crystal; symmetry; system; observed; theory; remark; result
hexagonal GaN; -; -; band gap 3.5 eV (wurtzite, 300 K); PBE+D3; -; computed minimum vertical gap between the valence and conduction bands 1.85 eV
monoclinic Na6Si3OS8; P21/c; -; -; r2SCAN; -; "lattice constant a 6.807 Å; cell parameter along the c axis 17.518 Å; unit cell parameter beta 112.18 deg"
GdFe3(BO3)4; R32; -; a = 9.52, c = 7.544 Å (trigonal huntite type, single crystal, 293 K, hexagonal setting, single-crystal X-ray diffraction); RPBE; -; "lattice constant a 9.712 Å; cell parameter along the c axis 7.814 Å"
monoclinic BaTe4O9; C2/c; -; -; r2SCAN; -; formation enthalpy -1.5 eV per atom
δ-TaN; Fm-3m; -; TaN (P6/mmm): volume 11.31 Å³/atom (diffraction); HSE06+D3; -; V/N 10 Å3/atom
Ca2Ge; Pnma; -; -; vdW-DF-cx; -; formation enthalpy -0.7 eV per atom
CsCu2I3; Cmcm; -; volume 35.30 Å³/atom (diffraction); AM05; -; V/N 36 Å3/atom
TiB; Pnma; -; a = 6.12, b = 3.06, c = 4.56 Å (diffraction, on the paper's own axes); PBEsol; -; "lattice constant a 6.057 Å; cell parameter along the c axis 4.526 Å"
B2 HfCo; Pm-3m; -; volume 15.84 Å³/atom (diffraction); PET-OMATPES (a learned potential that was trained on r²SCAN), at its own relaxed structure and not DFT's; -; V/N 16 Å3/atom
blue gold (In2Au); -; -; Debye temperature 187 K (CaF2 type, calorimetric, extrapolated to 0 K); LAK; -; "longitudinal sound speed cl 2.67 km/s; shear-wave speed 1.41 km/s; Debye characteristic temperature 159 K"
Ni2TiAl; Fm-3m; -; -; AM05; -; V/N 12 Å3/atom
zircon VGdO4; -; -; bulk modulus 114.6 GPa (powder, ultrasonic measurements); B3LYP; -; B0 125 GPa
orthorhombic ZnHo2BaO5; Pnma; -; -; LDA; -; formation enthalpy -3.3 eV per atom
orthorhombic SbSBr; Pnma; -; band gap 2.22 eV; BLYP; it relaxed far from the starting structure; computed bandgap energy 1.6 eV
La2ZrS5; Pnma; on the r2SCAN structure; -; B3LYP; -; computed minimum vertical gap between the valence and conduction bands 2.39 eV
CrS; C2/c; -; formation enthalpy -155.65 kJ/mol (monoclinic, 298 K); r2SCAN; -; formation enthalpy -0.9 eV per atom